Within r²SCAN+rVV10, a (0001)-oriented BaAlGeH surface in P3m1, trigonal (remark: may be polar) is found to have a surface energy γ of 1.1 J/m^2.

Within a hydrogen-like model (on r²SCAN's band mass), interstitial Na in zinc-blende InP in F-43m (remark: a hydrogen-like estimate) is found to have a donor ionisation energy (EC − ED) of 0.01 eV and a deepest defect energy level (above the VBM or below the CBM, whichever is closer) of 0.01 eV.

Within r²SCAN+rVV10, LaGeBr in P-3m1, trigonal is found to have a theoretical density of 5.52 g/cc, an energy above the lowest-energy combination of other phases of 59 meV per atom, a cohesive energy of the solid of 4.73 eV atom⁻¹ and an electronic DOS g(EF) of 0.34 per eV per atom.

inverse perovskite Ba3PbO in Pm-3m was studied in r²SCAN+rVV10, where its average volume per atom equals 32 Å³/atom. Experiment gives it a volume of 32.54 Å³/atom (diffraction).

PtCu26 in Fm-3m was studied in r2SCAN meta-GGA, where its total magnetic moment per atom equals 0.0 Bohr magnetons per atom.

Na7Lu8AuS16 in Cm, monoclinic (no spin) was studied in HSE06 hybrid DFT, where its average volume per atom equals 22 Å³/atom.

Within r2SCAN meta-GGA, a (111)-oriented YMg2Ga2 surface in P4/mmm, tetragonal is found to have a surface energy γ of 0.9 J/m^2.

a (411)-oriented GeSi31 surface in I-43m, cubic was studied in r2SCAN meta-GGA, where its surface energy γ equals 1.6 J/m^2.

Within r²SCAN+rVV10, LiSn3 in I4/mmm, tetragonal is found to have a shear modulus G of 9 GPa and a tensile modulus of 26 GPa.

Within r²SCAN+rVV10, a (10-17)-oriented beta-molybdenum diboride surface in R-3m, rhombohedral is found to have a surface energy γ of 3.2 J/m^2.

Within r2SCAN meta-GGA, Y2Ir2Al in Immm, orthorhombic is found to have an average volume per atom of 20 Å³/atom.

A Si atom occupying a N lattice site in Zr2ON2 in C2/m, monoclinic was studied in r2SCAN meta-GGA, where its FWHM of the defect emission band at 300 K equals 0.38 eV and its defect Huang-Rhys factor S equals 6.0.

Within a hydrogen-like model (on r²SCAN's band mass), a F atom occupying an O lattice site in β-gallium oxide in C2/m, monoclinic (remark: a hydrogen-like estimate) is found to have a deepest defect level from the nearest band edge (HSE06) of 0.03 eV and a HSE06 dopant donor ionization energy EC − ED of 0.03 eV.

a (10-14)-oriented Ba2AgO2Cl surface in R-3m, rhombohedral was studied in r²SCAN+rVV10, where its ionization energy equals 4.1 eV.

CaRhSn2 in Cmcm was studied in r²SCAN+rVV10, where its formation energy from the elements equals -0.7 eV atom⁻¹.

BaRhIn2 in Cmcm, orthorhombic was studied in r²SCAN+rVV10, where its formation energy from the elements equals -0.6 eV atom⁻¹.